Calculated properties

In the lab, Li2O (Fm-3m) shows a static permittivity of 8.06 (by infrared reflectivity, on a single crystal). Calculations on Li2O (lithium oxide) (space group Pnma) (+1% [010] uniaxial strain) with r2SCAN meta-GGA yield an ε(0) of 13.

Calculations on Bi6WO12 (bismuth tungsten oxide) (space group R-3) with DFT (PBEsol) yield an ε(0) of 58.